Simulation summary

Crystal, Symmetry, Case, Method, Remark, Formation energy from the elements [eV atom⁻¹], experiment
Ba2Cu2MnO2Se2, "I4/mmm, #139", -, r2SCAN, -, -1.7, -
BaCu3O4, Pm-3n, -, r2SCAN, doubtful: two programs disagree under PBEsol, -1.1, -
Sc2Ag2Cu2MgIn, "P-4m2, #115", -, PET-MAD-S 1.6 (machine-learned potential), -, -0.3, -
HfPd2Se6, "C2/m, #12", -, r2SCAN-L, doubtful: it includes the strain energy of another functional's geometry, -0.6, -
Cu2HgSiO4, "Pmn2_1, #31", -, SOGGA, -, -1.2, -
Cr2FeN, "P6_3/mmc, #194", -, r2SCAN, "doubtful: a missing or small moment may come from starting with too little spin, or none", 0.2, -
C8H7IO2Ru, "P-1, #2", -, r2SCAN+D3(BJ), -, -0.3, -
Pt3SSe2Te3, "P3m1, #156", -, BEEF-vdW, -, -0.3, -
molybdenum(IV) oxide, "Fm-3m, #225", -, r2SCAN, -, -2.0, MoO2 (P21/c): formation enthalpy -588.9 kJ/mol (298 K)
CsCN5O2, "Cc, #9", -, LDA, doubtful: it includes the strain energy of another functional's geometry, -0.6, -
Pb2LaBiO6, C2/m, -, PBEsol, -, -1.7, -
InGaB2P4, C2, C2 order, PET-OMat-S (machine-learned potential), -, -0.1, -
Pt3Cu5, Cmmm, -, LDA, doubtful: it includes the strain energy of another functional's geometry, -0.1, -
Cd2Pb2SSe2Te, "Amm2, #38", -, PBEsol, -, -0.4, -
LiBi2NbO6, "R3, #146", -, r2SCAN, -, -2.1, -
InNbH5, Imma, -, PET-MAD-S 1.6 (machine-learned potential), -, 0.4, -
C10H2F4O2S, "P-1, #2", -, GAM, doubtful: it includes the strain energy of another functional's geometry, -0.5, -
Y2OS2, "P4/nmm, #129", -, rev-vdW-DF2, doubtful: it includes the strain energy of another functional's geometry, -2.8, -
Sn6Ge5Si5, "P3m1, #156", -, MACE-MPA-0 (machine-learned potential), -, 0.1, -
cubic MoC, Fm-3m, -, RPA@r2SCAN, -, 0.1, MoC (phase not stated): formation enthalpy -28.5 kJ/mol (298.15 K)
Y2TiAu6, "P6/mmm, #191", -, PBEsol, -, -0.5, -
Zr2FeCo, P4/mmm, -, PBEsol, -, -0.3, -
BaSn2Te3, P-3m1, P-3m1 order with 17% unlike pairs, LDA, doubtful: it includes the strain energy of another functional's geometry, -0.8, -
IrCu3Al4, "Cmmm, #65", -, r2SCAN, -, -0.4, -
In6N2P3As, P3m1, -, r2SCAN, -, -0.1, -
B2 NiHf, "Pm-3m, #221", -, r2SCAN+rVV10, doubtful: it includes the strain energy of another functional's geometry, -0.4, "NiHf (Cmcm): formation enthalpy -0.5006 eV/atom (298 K, direct synthesis calorimetry)"
La4AlGa3O12, P-1, -, LDA, doubtful: it includes the strain energy of another functional's geometry, -3.1, -
KAlS2, "C2, #5", -, HSE06, -, -1.4, -
Ti2TeSe6, "C2/m, #12", -, r2SCAN+rVV10, -, -0.8, -
monostrontium ruthenate, "P6_3mc, #186", -, MACE-MPA-0 (machine-learned potential), -, -1.9, -
Y2FeCoGe4, "P1, #1", -, SevenNet-0 (machine-learned potential), -, -0.6, -
Hg3Mn4S3Te4, R3m, -, PBEsol, -, -0.1, -